Simulation summary

With DFT (r2SCAN), we obtain for ordered Ge0.25Si0.75 (Pna21) a mean atomic volume of 20.7 Å^3/atom.
With DFT (r2SCAN), we obtain for CsNa2Be6(BO3)5 (C2) a mean atomic volume of 11.2 Å^3/atom. When it is measured, the volume is 11.24 Å³/atom (293 K, diffraction).
Calculations on In3GaS4 (Pm) with r²SCAN+rVV10 yield a mean atomic volume of 22.9 Å^3/atom.
With DFT (r2SCAN), we obtain for LiGa2AsS2 (I-4m2) a mean atomic volume of 20.9 Å^3/atom.
With DFT (r2SCAN), we obtain for VMo3O11F (Pc) a mean atomic volume of 13.0 Å^3/atom.
With DFT (r2SCAN), we obtain for La3Rh6Ir3SiB5 (P-62m) a mean atomic volume of 14.3 Å^3/atom.
Calculations on Th4TiGe4MoN14 (P1) with hybrid DFT (HSE06) yield a mean atomic volume of 14.2 Å^3/atom.
With r²SCAN+U, we obtain for Mg2Zn3Ti5O15 (Cc) a mean atomic volume of 10.2 Å^3/atom.